Computed values

1. β-Cr2N in P-31m: DFT (LDA) density of states within about 0.2 eV of the Fermi level 1.040 states/eV per atom
2. PdAu6Sn in I4/mmm, lattice parameters set to PdAu6Ga values: DFT (r2SCAN) elastic constant C33 212.0 GPa, elastic constant C44 53.19 GPa, Poisson's ratio (Hill average) 0.406, longitudinal speed of sound in a polycrystal 3.672 km/s, transverse speed of sound in a polycrystal 1.460 km/s, elastic Debye temperature 191.9 K
3. C8H5ClN2O6 in P-1: rVV10 volume 11.0 Å³/atom; vs measured: volume = 11.34 Å³/atom (93 K, diffraction)
4. CoRu2Sb in Fm-3m, +3% biaxial strain in the (111) plane, other dimensions held: hybrid DFT (HSE06) computed band gap 0.00 eV